First-principles data

[DFT-PBEsol] LiCu₄PAs₂ in P4/mmm: volume per atom = 19 Å3/atom
[DFT-PBE] In₃ScO₆ in R3: volume per atom = 13 Å3/atom
[EAM (force field)] Zr₅CuPb₃ in P6₃/mcm, -0.5% (101̄0) biaxial strain: volume per atom = 27 Å3/atom
[DFT (LDA)] ε-InSe: volume per atom = 28 Å3/atom
[PET-OMAD-S (machine-learned potential)] Nb₃Si₃C₄Ge₂ in P3m1, external pressure of 20 GPa: volume per atom = 13 Å3/atom
[DFT-PBEsol] HfCoNiSi₂ in I4̄m2: volume per atom = 13 Å3/atom
[rSCAN] breithauptite (NiSb) in P63/mmc: volume per atom = 17 Å3/atom; vs measured: volume 17.22 Å³/atom (diffraction)
[SevenNet-0 (machine-learned potential)] In₂GaAlN₄ in I4̄2m: volume per atom = 13 Å3/atom
[rev-vdW-DF2] Bi₂FeAlO₆ in Pmm2 (remark: not the ground state): volume per atom = 13 Å3/atom
[DFT-PBE] Al₄TaC₄ in P3̄m1: volume per atom = 12 Å3/atom
[DFT-PBEsol] Ge₂SnSiO₈ in Immm, -1.6% (010) biaxial strain: volume per atom = 9 Å3/atom
[SevenNet-l3i5 (machine-learned potential)] Mg₆AlSn in P6̄m2, +0.75% (112̄0) biaxial strain: volume per atom = 22 Å3/atom
[DFT-PBEsol] TiTaCN in P3m1: volume per atom = 11 Å3/atom
[rVV10] TaSi3C2Ge2 in P3m1: volume per atom = 16 Å3/atom
[MACE-MPA-0 (machine-learned potential)] Pb₂ZrHfO₆ in P4/mmm: volume per atom = 15 Å3/atom
[PET-OMat-S (machine-learned potential)] TaNbCN in Pmm2: volume per atom = 11 Å3/atom
[PBE+D3(BJ)] GaSbSe₃ in Pnma: volume per atom = 27 Å3/atom
[DFT (LDA)] GeBiSbTe₄ in R3m: volume per atom = 30 Å3/atom
[DFT-r2SCAN] PtRuNi₂Si₄ in Pm: volume per atom = 13 Å3/atom
[DFT-PBE] In₄NAs₃ in Cmmm: volume per atom = 21 Å3/atom
[vdW-DF-C09] Ge₂As₂STe₄ in R3m: volume per atom = 27 Å3/atom
[DFT-r2SCAN] Y2PTe2S in P-3m1: volume per atom = 25 Å3/atom
[DFT-PBE] TaNbO₅ in P2/m, external pressure of 20 GPa: volume per atom = 12 Å3/atom
[WC] ordered Sn₀.₂₅Si₀.₇₅ in Pmma: volume per atom = 23 Å3/atom
[PET-OMat-S (machine-learned potential)] TiRuO₄ in Cmmm, +1.5% (100) biaxial strain: volume per atom = 11 Å3/atom
[DFT-r2SCAN] cubic NbN, external pressure of 5 GPa: volume per atom = 11 Å3/atom; vs measured: NbN (Fm-3m) at ambient pressure: volume 10.47 Å³/atom (diffraction)
[SevenNet-l3i5 (machine-learned potential)] C₇Si₃ in R3m: volume per atom = 9 Å3/atom
[LAK] Ba2SnTiO6 in Pmm2: volume per atom = 14 Å3/atom
[DFT-PBE] In₂AlAs₂Sb in Imm2, +2.4% uniaxial strain parallel to [001]: volume per atom = 30 Å3/atom
[rigid-ion Morse (force field)] SrCaTiO₄ in I4mm, -3% (001) biaxial strain: volume per atom = 13 Å3/atom
[DFT-PBEsol] trigonal Mg₃Sb₂: volume per atom = 26 Å3/atom; vs measured: volume 26.18 Å³/atom (diffraction)
[DFT-r2SCAN] B₃NPAs in P3m1: volume per atom = 10 Å3/atom